formula, symmetry, case, functional, remark, top zone-centre optical mode [cm-1], observed
AlB2-type ZrB2, P6/mmm, -, SevenNet-l3i5 (machine-learned potential), without LO-TO splitting, 739, -
Al3BN2P2, P-4m2, biaxially strained by +0.8% in the (001) plane, HISS, without LO-TO splitting, 766, -
Na3In2GaO6, P-31m, uniaxial [0001] strain of -2%, r2SCAN, without LO-TO splitting, 537, -
TeSe3O8, Ama2, -3% uniaxial strain along [010], r2SCAN+D3(BJ), without LO-TO splitting, 910, -
Lu2InGaN4, Amm2, -, HSE12s+SOC, without LO-TO splitting, 636, -
TaRhPt, P6_3/mmc, -, PBEsol, without LO-TO splitting, 220, -
ZnGeAs2, R3m, -, PBEsol, without LO-TO splitting, 281, ZnGeAs2 (I-42d): highest zone-centre phonon = 276 cm⁻¹ (room-temperature micro-Raman)
Cu4SnTe4, I-42m, -, r2SCAN, without LO-TO splitting, 186, -